Computed values

crystal	space group	system	theory	formation energy per atom [eV/atom]	experiment
CaIrxPt1−xO3 (x = 0.5)	Cmcm	random-alloy phase	DFT (r2SCAN)	-1.85	-
Hf4C3N	R-3m	-	DFT (r2SCAN)	-1.34	-
CdPoI	C2/m	-	r2SCAN+rVV10	-0.43	-
epsilon-indium sulphide	-	-	DFT (r2SCAN)	-0.75	In2S3 (SOL-A): formation enthalpy -85 kcal/mol (298 K)
ThAgIn	P63/mmc	-	DFT (r2SCAN)	-0.32	-
WSSe	P63/mmc	random alloy	r2SCAN+rVV10	-0.76	-
Sc2AsSe	R-3m	-	DFT (r2SCAN)	-1.76	-
CeSnOSe2	P4/nmm	-	r2SCAN+rVV10	-1.94	-
Fe3B0.75C0.25	Pnma	random-alloy phase	DFT (r2SCAN)	-0.08	-
EuO(NO3)	Aem2	-	r2SCAN+rVV10	-1.60	-
PtxIr1−xS2 (x = 0.762)	P-3m1	random-alloy phase	r2SCAN+rVV10	-0.43	-
In3AlN4	Cm	-	DFT (r2SCAN)	-0.41	-
TixZr1−xB2 (x = 0.25)	P6/mmm	random-alloy phase	DFT (r2SCAN)	-1.04	-
Ti0.733Zr0.267S3	P21/m	random alloy	r2SCAN+rVV10	-1.23	-
KHfS2F	P21/m	-	DFT (r2SCAN)	-2.40	-
CuPO3F	P-1	-	DFT (r2SCAN)	-1.97	-
BaMoO3	P4/mmm	-	r2SCAN+U	-2.62	BaMoO3 (Pm-3m): formation enthalpy -1227 kJ/mol (give or take 0.031, at 298 K, by bomb calorimetry and emf)
Sr4IrO6	R-3c	-	DFT (r2SCAN)	-2.50	-
Sr3V0.75Ti1.25O7	I4/mmm	random-alloy phase	r2SCAN+U	-3.25	-
FePtBr6	C2/c	-	r2SCAN+U+rVV10	-0.55	-
ScMg1−xAlx (x = 0.267)	Pm-3m	random-alloy phase	DFT (r2SCAN)	-0.17	-
Ta0.5W0.5	Im-3m	random alloy	DFT (r2SCAN)	-0.07	-
Ta0.5Sb1.5O5	C2/c	random alloy	DFT (r2SCAN)	-1.84	-
ilmenite LN	-	-	DFT (r2SCAN)	-2.77	LiNbO3 (rhombohedral, R3c): formation enthalpy -1342 kJ/mol, or -2.782 eV/atom (powder, 298 K, oxide melt solution calorimetry with thermochemical cycle)